In experiments on NaS (P-62m), the formation enthalpy is -397 kJ/mol for Na2S2 (298 K).
Task: estimate the HSE06 result for α-NaS (remark: doubtful: it includes the strain energy of another functional's geometry).
Answer: enthalpy of formation -0.91 eV atom⁻¹

Task: estimate the r²SCAN result for trigonal Al3NiCuRu (space group #156).
Answer: N(E) within ~0.2 eV of EF 0.495 states/eV per atom, free-carrier plasma energy averaged over all directions 5.423 eV, in-plane Drude plasma frequency 5.417 eV, ħω_p,c 5.435 eV, orientation-averaged ρλ product 9.554 10⁻¹⁶ Ω m² and product of resistivity and electron mean free path in the ab plane 9.532 10⁻¹⁶ Ω m²

Task: estimate the HSE06 result for InBPAs (space group Pmm2) (remark: doubtful).
Answer: calculated band-gap energy 0.38 eV

Q: What does PBEsol+DMFT give for HfNi2Cu (space group P4/mmm)?
A: The calculated band-gap energy is 0.00 eV.

Task: estimate the TASK result for rhombohedral In4ZnP4S (space group #160).
Answer: calculated min. direct gap 1.723 eV

Task: estimate the HSE06 result for tetragonal AlBP2 (space group #115) ([110] axis strained by -1.5%, remaining dimensions unchanged).
Answer: calculated band-gap energy 1.24 eV

Q: What does r²SCAN give for AgVGe (space group P4/nmm) (on the lattice of MgVGe)?
A: The c-axis resistivity scaling figure of merit (ρ0λ) is 17.77 10⁻¹⁶ Ω m².

Q: What does r²SCAN give for Ag2ZnSnS4 (space group Pc)?
A: The lowest optical-branch frequency at the BZ center (negative for an imaginary mode) is 33.61 cm-1.

Q: What does SevenNet-0 (machine-learned potential) give for Cs2SnI3Br (space group I4mm)?
A: The lowest optical-branch frequency at the BZ center (negative for an imaginary mode) is -27.91 cm-1.

As measured, WCu2S4 (I-42m) has a band gap of 2.1 eV (powder, diffuse reflectance).
Task: estimate the optB88-vdW result for I-WCu2S4.
Answer: calculated band-gap energy 1.46 eV

Q: What does HSE06 give for tetragonal Al2Co3W (space group #123) ((001) in-plane biaxial strain of -0.75%)?
A: The calculated band-gap energy is 0.00 eV.

Task: estimate the WC result for trigonal Si3C (space group #156) (under 15 GPa).
Answer: N(E) within ~0.2 eV of EF 0.336 states/eV per atom and average Fermi velocity 6.740 10⁵ m/s

Q: What does r²SCAN give for tetragonal Zn2Y2AsSbO2 (space group #99)?
A: The hole conductivity effective mass (directional harmonic mean) is 0.319 m₀.

Task: estimate the r²SCAN result for rhombohedral AlIn3Se6 (space group #146) (+1.5% equibiaxial strain in (0001), other strain components zero).
Answer: lowest optical-branch frequency at the BZ center (negative for an imaginary mode) 52.87 cm-1

Task: estimate the PET-MAD-S 1.6 (machine-learned potential) result for tetragonal Rh6TiV (space group #123).
Answer: arithmetic mean of the Voigt and Reuss shear moduli 131.2 GPa, E_VRH 329.6 GPa, single-crystal elastic constant C11 423.4 GPa, single-crystal elastic constant C12 85.69 GPa, single-crystal elastic constant C13 166.5 GPa and single-crystal elastic constant C33 347.2 GPa

Task: estimate the PET-OMAD-S+D3(BJ) (machine-learned potential) result for beta-As2Te3 (space group R-3m) (-0.8% biaxial strain in the (0001) plane).
Answer: E_strain 0.622 meV per atom and average in-plane stress (tensile positive) -0.490 GPa